{"compound": "LiSr2InSb2", "space_group": "Pmn21", "system": "+2.25% shear strain between [010] and [001]", "method": "DFT (PBE)", "calculated energy gap [eV]": 0.00}
{"compound": "orthorhombic lead dichloride", "system": "+1.2% (010) biaxial strain", "method": "DFT (PBEsol)", "strain energy [meV atom⁻¹]": 0.645, "mean in-plane normal stress in the tension-positive convention [GPa]": 0.407}
{"compound": "MnS", "space_group": "P63/mmc", "method": "DFT-LDA", "remark": "not the ground state", "atomic volume [Å^3/atom]": 12.0, "expt.": "MnS (F-43m): volume = 21.95 Å³/atom (diffraction)"}
{"compound": "rutile nickel difluoride", "space_group": "P42/mnm, no. 136", "method": "r2SCAN0", "calculated energy gap [eV]": 7.88, "expt.": "band gap = 9.0 eV"}
{"compound": "ZnSiO3", "space_group": "Cm", "system": "-1% biaxial strain in the (001) plane", "method": "PBE+D4", "m_e* [m_e]": 0.32}
{"compound": "hexagonal SnNbTe4", "space_group": "P-6m2, no. 187", "method": "PET-MAD-S 1.6 (machine-learned potential)", "remark": "doubtful: it includes the strain energy of another functional's geometry", "formation energy [eV atom⁻¹]": -0.17}
{"compound": "rhombohedral Y2NP", "space_group": "R-3m, no. 166", "system": "+1.6% uniaxial strain parallel to [1-100]", "method": "DFT-LDA", "calculated energy gap [eV]": 0.00}
{"compound": "GeBiSbTe4", "system": "two-dimensional crystal, uniaxial Δa/a_0 = +0.75%, with a the shortest lattice vector", "method": "r2SCAN meta-GGA", "remark": "doubtful", "EA [eV]": 4.29}